First-principles data

According to DFT (r2SCAN), LuZrFeGe2 [C2/m] has a density of states N(E) averaged over approximately EF ± 0.2 eV of 0.609 states/eV per atom.
At the hybrid DFT (HSE06) level, Pd₂ScSb [Fm3̄m, no. 225] (remark: without LO-TO splitting) shows a highest optical phonon frequency at Γ of 194 cm⁻¹.
As measured, Br (Cmce) has a volume of 32.57 Å³/atom (123 K, diffraction). According to HSE06+D3(BJ), Br [I4/mmm] has a volume per atom of 27.3 Å³/atom.
At the PET-MAD-S 1.6 (machine-learned potential) level, K₂RbCsCl₄ [P2/m, no. 10] shows a min. optical phonon freq. at Γ (imag. as negative) of 43.95 cm⁻¹.
According to vdW-DF2, Sn2HfBr8 [C2/m] (remark: doubtful) has a hole effective mass (harmonic mean over directions) of 1.305 m_e.
According to DFT-PBEsol, CuIn2PtO6 [R3] has a computed energy band gap of 0.00 eV.
According to DFT-PBEsol, GaCo₂Nb₂Sb [I4̄2d, no. 122] (remark: doubtful) has a conduction-band effective mass of 0.26 m_e.
In the lab, C6H9N3O2 (P21) shows a volume of 8.97 Å³/atom (diffraction). According to rVV10, monoclinic L-histidine (C₆H₉N₃O₂) has a volume per atom of 8.7 Å³/atom.
At the r²SCAN+D4 level, C₂H₅F₆N₂As [P2₁/c, no. 14] shows an E_form of -1.21 eV per atom.
According to r²SCAN+rVV10, Pt₃CrSe₈ [C2/m, no. 12] has a density of states N(E) averaged over approximately EF ± 0.4 eV of 0.226 states/eV per atom, a spin polarisation near the Fermi level of 10.73 % and a maximum site-projected spin moment of 3.029 μB.
At the SevenNet-0 (machine-learned potential) level, InPdU [P6̄2m, no. 189] shows a volume per atom of 22.2 Å³/atom.
At the DFT (r2SCAN) level, Pt₃PdLa₄Si₄ [C2, no. 5] (biaxially strained by +2% in the (001) plane, cell otherwise fixed) shows a density of states N(E) averaged over approximately EF ± 0.4 eV of 0.608 states/eV per atom, a strain-induced change in total energy of 13.36 meV atom⁻¹ and an average in-plane stress (tensile positive) of 4.653 GPa.